crystal  symmetry  case  experiment  theory  remark  result
monoclinic MoCrB8  C2/m  under an applied pressure of 9 GPa  -  DFT (PBE)  -  unit-cell edge length a 7.399 Å; b 2.872 Å; lattice parameter c 7.377 Å; ρ_calc 5.021 g/cm³; nearest-neighbor distance averaged over all atoms 1.816 Å; min. Mo–1NN distance 2.159 Å
monoclinic HfPtS4  P2/m  ε_[100] = -1.5%, uniaxial  -  PBE+D3(BJ)  -  unit-cell edge length a 5.549 Å; b 3.595 Å; lattice parameter c 5.876 Å; ρ_calc 7.115 g/cm³; nearest-neighbor distance averaged over all atoms 2.441 Å; min. Pt–1NN distance 2.414 Å
hexagonal La2Mn2I  P-6m2  -  -  DFT (PBEsol)  -  unit-cell edge length a 3.895 Å; lattice parameter c 9.299 Å; ρ_calc 6.994 g/cm³; nearest-neighbor distance averaged over all atoms 2.808 Å; min. I–1NN distance 3.414 Å; longest center-to-vertex distance in the I coordination polyhedron 3.414 Å
orthorhombic ordered TiSi0.75Ge0.25  Fmmm  ε_[001] = +1.2%, uniaxial  -  r2SCAN meta-GGA  -  unit-cell edge length a 7.273 Å; b 7.551 Å; lattice parameter c 8.696 Å; ρ_calc 4.846 g/cm³; nearest-neighbor distance averaged over all atoms 2.621 Å; min. Ge–1NN distance 2.621 Å
24R-SiC  -  -  a = 3.08, c = 68 Å (27R); SiC (alpha, P63mc): density = 3.15 g/cm³ (single crystal)  DFT (PBEsol)  -  unit-cell edge length a 3.081 Å; lattice parameter c 60.45 Å; ρ_calc 3.216 g/cm³; nearest-neighbor distance averaged over all atoms 1.887 Å; min. NN distance for Si 1.886 Å
Y2Sc3N5  C2/m  +1% biaxial strain in the (100) plane  -  r2SCAN meta-GGA  -  unit-cell edge length a 10.95 Å; b 3.342 Å; lattice parameter c 8.199 Å; ρ_calc 4.893 g/cm³; nearest-neighbor distance averaged over all atoms 2.262 Å; min. N–1NN distance 2.193 Å
hexagonal MgCd2S3  P63mc  under an applied pressure of 6 GPa  -  r2SCAN meta-GGA  -  unit-cell edge length a 4.002 Å; lattice parameter c 19.51 Å; ρ_calc 4.238 g/cm³; nearest-neighbor distance averaged over all atoms 2.429 Å; min. S–1NN distance 2.380 Å; longest center-to-vertex distance in the S coordination polyhedron 2.483 Å
orthorhombic Nb3WO8  Cmmm  -  -  r2SCAN meta-GGA  -  unit-cell edge length a 6.989 Å; b 7.026 Å; lattice parameter c 5.692 Å; ρ_calc 7.017 g/cm³; nearest-neighbor distance averaged over all atoms 1.994 Å; min. O–1NN distance 1.924 Å
trigonal CrCdSTe  P3m1  ε_[1-100] = +0.5%, uniaxial  -  DFT (PBEsol)  -  unit-cell edge length a 3.824 Å; lattice parameter c 6.689 Å; ρ_calc 6.373 g/cm³; nearest-neighbor distance averaged over all atoms 2.634 Å; min. Te–1NN distance 2.728 Å; longest center-to-vertex distance in the Te coordination polyhedron 3.070 Å
rhombohedral HfSi4CGe4  R3m  under an applied pressure of 2.5 GPa  -  r2SCAN meta-GGA  -  unit-cell edge length a 3.528 Å; lattice parameter c 52.04 Å; ρ_calc 5.271 g/cm³; nearest-neighbor distance averaged over all atoms 2.246 Å; min. Hf–1NN distance 2.698 Å; longest center-to-vertex distance in the Hf coordination polyhedron 2.821 Å
Sc2GaN3  P-3m1  +0.5% biaxial strain in the (0001) plane  -  DFT (PBEsol)  -  unit-cell edge length a 3.140 Å; lattice parameter c 7.473 Å; ρ_calc 5.249 g/cm³; nearest-neighbor distance averaged over all atoms 2.189 Å; min. N–1NN distance 2.163 Å; longest center-to-vertex distance in the N coordination polyhedron 2.229 Å
cubic ordered Ge2.5Si0.5N4  F-43m  -  -  DFT (PBE)  -  unit-cell edge length a 8.225 Å; ρ_calc 6.008 g/cm³; nearest-neighbor distance averaged over all atoms 1.899 Å
PbTi2SiO8  P3m1  at 2 GPa  -  DFT (PBEsol)  -  unit-cell edge length a 5.840 Å; lattice parameter c 9.631 Å; ρ_calc 2.679 g/cm³; nearest-neighbor distance averaged over all atoms 1.729 Å; min. Si–1NN distance 1.605 Å; longest center-to-vertex distance in the Si coordination polyhedron 1.622 Å
Au  Fm-3m  -  a = 4.07 Å (cubic), density = 19.3 g/cm³ (fc cubic, 293 K)  DFT (PBEsol)  -  unit-cell edge length a 4.104 Å; ρ_calc 18.92 g/cm³; nearest-neighbor distance averaged over all atoms 2.902 Å
orthorhombic Ca3Mn2O7  Cmcm  -  a = 19.37, b = 5.27, c = 5.27 Å (diffraction, on the paper's own axes)  DFT (PBE)  -  unit-cell edge length a 19.16 Å; b 5.391 Å; lattice parameter c 5.290 Å; ρ_calc 4.158 g/cm³; nearest-neighbor distance averaged over all atoms 2.005 Å; min. Ca–1NN distance 2.296 Å
Pt2Al3  P-3m1  at 4 GPa  Pt2Al3 (Ni2Al3 type, P-3m1) at ambient pressure: a = 4.208, c = 5.172 Å; Pt2Al3 (phase not stated) at ambient pressure: density = 9.862 g/cm³ (phase stable below 1794 K, X-ray)  r2SCAN meta-GGA  -  unit-cell edge length a 4.173 Å; lattice parameter c 5.161 Å; ρ_calc 10.05 g/cm³; nearest-neighbor distance averaged over all atoms 2.494 Å; min. Pt–1NN distance 2.478 Å; longest center-to-vertex distance in the Pt coordination polyhedron 2.960 Å
rhombohedral MnCoSn2O6  R3  under biaxial strain of -3% in the (0001) plane  -  DFT (PBE)  not the ground state  unit-cell edge length a 5.227 Å; lattice parameter c 14.71 Å; ρ_calc 6.402 g/cm³; nearest-neighbor distance averaged over all atoms 2.039 Å; min. O–1NN distance 2.022 Å; longest center-to-vertex distance in the O coordination polyhedron 2.329 Å
orthorhombic CrCTe  Pmn21  -  -  DFT (PBE)  -  unit-cell edge length a 3.394 Å; b 4.706 Å; lattice parameter c 5.789 Å; ρ_calc 6.883 g/cm³; nearest-neighbor distance averaged over all atoms 2.089 Å; min. C–1NN distance 2.044 Å
Ni9Ga3C  P4/mmm  -0.75% biaxial strain in the (001) plane  -  DFT (PBE)  -  unit-cell edge length a 3.695 Å; lattice parameter c 10.71 Å; ρ_calc 8.512 g/cm³; nearest-neighbor distance averaged over all atoms 2.246 Å; min. Ni–1NN distance 1.847 Å; longest center-to-vertex distance in the Ni coordination polyhedron 2.613 Å
Ba4BiSb  I4mm  -2% biaxial strain in the (001) plane  -  r2SCAN meta-GGA  -  unit-cell edge length a 5.173 Å; lattice parameter c 19.32 Å; ρ_calc 5.652 g/cm³; nearest-neighbor distance averaged over all atoms 3.605 Å; min. Sb–1NN distance 3.581 Å; longest center-to-vertex distance in the Sb coordination polyhedron 3.762 Å
cubic PbZr3O4F6  Fm-3m  under an applied pressure of 12 GPa  -  DFT (PBEsol)  -  unit-cell edge length a 10.68 Å; ρ_calc 7.184 g/cm³; nearest-neighbor distance averaged over all atoms 2.139 Å; min. O–1NN distance 2.106 Å; longest center-to-vertex distance in the O coordination polyhedron 2.106 Å; ΔV/V -5.902 %
orthorhombic HoCoGa  Pnma  -  -  DFT (PBE)  -  unit-cell edge length a 7.016 Å; b 4.399 Å; lattice parameter c 6.844 Å
monoclinic ordered Si1.5Ge1.5N4  Pm  under biaxial strain of +2.25% in the (010) plane  -  DFT (PBEsol)  -  unit-cell edge length a 8.020 Å; b 2.978 Å; lattice parameter c 8.049 Å; ρ_calc 4.116 g/cm³; nearest-neighbor distance averaged over all atoms 1.788 Å; min. Si–1NN distance 1.752 Å
monoclinic PtPdCo2Si4  Pm  -  -  DFT (PBE)  -  unit-cell edge length a 5.303 Å; b 3.417 Å; lattice parameter c 5.939 Å; ρ_calc 8.206 g/cm³; nearest-neighbor distance averaged over all atoms 2.326 Å; conventional-cell β 90.78 °